First-principles data

ScInGa₂O₆ (R3) by HSE03 => calculated direct band gap 3.967 eV
high tridymite (silica), +0.8% biaxial strain in the (10-10) plane by r²SCAN => calculated direct band gap 5.994 eV [experiment: unstrained SiO2 (P42/mnm): optical gap 8.75 eV (single crystal, 290 K, optical absorption threshold)]
Ge3SiO8 (C2/m) by LAK => calculated direct band gap 3.379 eV
InAlP₂ (P3m1), +2% biaxial strain in the (11-20) plane, other dimensions held by GW (G₀W₀@PBE) => calculated direct band gap 1.992 eV [experiment: Al0.5In0.5P (alloy, F-43m): smallest direct gap 2.61 eV (film, 6e+17 carriers per cm³, p-type cladding layer in laser structure, photoreflectance)]
LuTaO₄ (lutetium tantalate) (Pc) by GGA-PBEsol => calculated direct band gap 3.535 eV
orthorhombic indium monosulfide, started as Pnnm by HSE => calculated direct band gap 2.343 eV [experiment: smallest direct gap 2.58 eV (orthorhombic, single crystal, 10 K, optical absorption)]
BaCaYBiO₆ (F4̄3m) by vdW-DF => calculated direct band gap 2.125 eV
Pb₂CdSeTe₂ (P3m1), at 3 GPa by r2SCAN+D3(BJ) => calculated direct band gap 1.015 eV
SO₂ (sulfur dioxide) (Pmc2₁) by HSE06@PBE => calculated direct band gap 5.801 eV
Ba₃AlPO₇ (P6₃mc) by HSE06@PBE => calculated direct band gap 4.952 eV
InAlAsSb (P3m1) by HSE => calculated direct band gap 0.699 eV
LiY₃S₃TeSe (P6̄) by revPBE => calculated direct band gap 1.856 eV